Calculated properties

Formula  Space group  measured  Theory  Remark  E_form [eV per atom]
AgGaB4C4  P2/m  -  PET-MAD-S 1.6 (machine-learned potential)  -  0.1
VSbO3  Cc  -  PBE+U  -  -2.1
TaGe2Sb  R3m  -  PET-OMat-S (machine-learned potential)  doubtful: it relaxed to a cell whose proportions differ from the given one's by over 8%  0.2
In3GaSb4  R3m  -  PBEsol  -  -0.1
Ti2IrNiSi2  P2_1/m  -  PET-OMat-S (machine-learned potential)  -  -0.9
TaMo3S8  P-6m2  -  r2SCAN+D3(BJ)  -  -1.1
Hg5S4Se  R3m  -  MACE-MPA-0 (machine-learned potential)  -  -0.1
MgPb2TeO6  Fm-3m  -  PBE  -  -1.5
PtNiGeSi  Pm  -  r2SCAN  doubtful: it includes the strain energy of another functional's geometry  -0.5
α-tungstia  P4/nmm  WO3 (P21/c): formation enthalpy = -842.9 kJ/mol  LDA  doubtful: it includes the strain energy of another functional's geometry  -2.5
Sn4NF4Cl  Cm  -  PET-MAD-S 1.6 (machine-learned potential)  doubtful: it includes the strain energy of another functional's geometry  -1.5
pentatitanium trisilicide  P6_3/mcm  formation enthalpy = -579 kJ/mol (hexagonal)  PET-MAD-S 1.6 (machine-learned potential)  -  -0.8
Y3Si2I  P-3m1  -  PBE  doubtful: it includes the strain energy of another functional's geometry  -0.9
TiPtS4  P2/m  -  PET-MAD-S 1.6+D3(BJ) (machine-learned potential)  -  -1.0
SnC9Si6  P3m1  -  PET-MAD-S 1.6 (machine-learned potential)  -  0.5
MgCdZnSe3  P3m1  -  PBEsol  -  -0.7
Ge5SeTe4  I4/mmm  -  PBEsol  -  -0.1
IrCo2  I4/mcm  -  r2SCAN  doubtful: it includes the strain energy of another functional's geometry  0.4
magnesium aluminium oxide spinel  -  formation enthalpy = -2288 kJ/mol, or -3.3877 eV/atom (spinel, 298 K)  PBEsol  -  -3.1
Na2Li2SeTe  P4mm  -  revPBE  doubtful: it includes the strain energy of another functional's geometry  -1.0
bismuth scandium oxide  R3m  -  PBEsol  doubtful: it includes the strain energy of another functional's geometry  -2.4
Hf6C5N  P-3m1  -  PW91  doubtful: it includes the strain energy of another functional's geometry  -1.2
ZrSi3O8  C2  -  PBE  doubtful: it includes the strain energy of another functional's geometry  -2.8
GeTiO2Te  I4mm  -  r2SCAN  doubtful: it includes the strain energy of another functional's geometry  -1.6